Calculations on MgUB2O7 (space group Pbcm) with r²SCAN (remark: without LO-TO splitting) yield a highest-frequency Γ mode without LO–TO splitting of 1518 cm-1. With r²SCAN + SOC, we obtain for CB electrons in potassium rhodizonate (KC3O3) (remark: The undoped crystal's own electrons and holes change the coefficient by 10 μV/K or more up to 10¹⁸ per cm³ at 900 K, and the second set's often at heavier doping and lower temperature too. Those values hang on the gap, and on giving electrons and holes the same relaxation time. r2SCAN usually makes a gap too narrow. HSE06 gives these bands a gap of 1.79 eV) a S at carrier concentration 1e+18 cm⁻³ and T = 600 K of -769 uV/K, a S at carrier concentration 1e+19 cm⁻³ and T = 600 K of -570 uV/K, a S at carrier concentration 1e+20 cm⁻³ and T = 600 K of -372 uV/K and a S at carrier concentration 1e+21 cm⁻³ and T = 600 K of -175 uV/K. Calculations on ordered Ga0.5Al0.5Sb (space group P-4m2, #115) (absolute temperature 300 K) with r²SCAN+rVV10 yield an upper cut-off frequency enclosing 50% of the integrated spectral thermal conductivity κ(ω) of 36 cm-1 and an upper cut-off frequency enclosing 90% of the integrated spectral thermal conductivity κ(ω) of 77 cm-1. With PBEsol + SOC, we obtain for LaMg2Sb2 (space group P-3m1, #164) a plasma frequency ω_p of 3.2 eV, a root-mean-square Fermi velocity of 0.51 ×10⁶ m/s, a spin-summed Fermi-level DOS of 0.43 per eV per atom, a λ_ep of 0.34, a λ_tr of 0.42 and a phonon energy at which the cumulative transport electron-phonon coupling reaches half its total of 8.9 meV. Calculations on B1 AlN with r²SCAN (remark: without LO-TO splitting) yield a highest-frequency Γ mode without LO–TO splitting of 466 cm-1. In experiments on AlN (F-43m), the highest zone-centre phonon is 646 cm⁻¹ (film, infrared spectroscopic ellipsometry). Calculations on valence-band holes in ordered Ga0.75Al0.25N (space group Cm, #8) with r²SCAN + SOC yield a S at carrier concentration 1e+18 cm⁻³ and T = 600 K of 734 uV/K, a S at carrier concentration 1e+19 cm⁻³ and T = 600 K of 536 uV/K, a S at carrier concentration 1e+20 cm⁻³ and T = 600 K of 340 uV/K and a S at carrier concentration 1e+21 cm⁻³ and T = 600 K of 157 uV/K. With r²SCAN+rVV10, we obtain for Sb4O5Br2 (space group P21/c) an energy above the convex hull of 0.0 meV/atom, a cohesive energy per atom of 3.88 eV per atom, a crystal density of 5.34 g/cm³ and a DFT+SOC formation energy of -1.285 eV per atom. Calculations on ordered W0.75Mo0.25Se0.5S1.5 (space group P3m1, #156) with r²SCAN and r²SCAN+rVV10 (remark: signs depend on the cell's orientation) yield a clamped-ion electro-optic coefficient r33 of 0.25 pm/V, a clamped-ion electro-optic coefficient r51 of 0.10 pm/V, a clamped-ion electro-optic coefficient r13 of 0.04 pm/V and a clamped-ion electro-optic coefficient r22 of 0.02 pm/V. With r²SCAN, we obtain for Ba3MgGe2 (space group Ibam, #72) (absolute temperature 600 K) a single-grain lattice thermal conductivity κ_l (a axis, 100 nm grain) of 0.51 W/(m K), a single-grain lattice thermal conductivity κ_l (b axis, 100 nm grain) of 0.48 W/(m K) and an intragranular κ_lat along the c axis (grain size 100 nm) of 0.53 W/(m K). Calculations on La2FeSbO7 (space group Imma, #74) with r²SCAN+U yield a root-mean-square displacement of lanthanum atoms along a at 298 K of 0.070 Å, an rms displacement of La along the b axis at 298 K of 0.088 Å, an rms displacement of La along c at 298 K of 0.084 Å, a root-mean-square displacement of iron atoms along a at 298 K of 0.073 Å, an rms displacement of Fe along the b axis at 298 K of 0.068 Å and an rms displacement of Fe along c at 298 K of 0.068 Å. Calculations on CB electrons in BaSrCaSeO6 (space group F-43m, #216) with r²SCAN + SOC yield a max. power factor/τ (Seebeck magnitude ≥ 100 μV/K, T = 300 K) of 2.9 ×10¹⁰ W/(m K² s) and a max. power factor/τ (Seebeck magnitude ≥ 100 μV/K, T = 600 K) of 19 ×10¹⁰ W/(m K² s). Calculations on BiRh3O6 (space group Cmmm) with r²SCAN yield a Fermi-level density of states g(E_F) in the presence of SOC of 0.41 per eV per atom.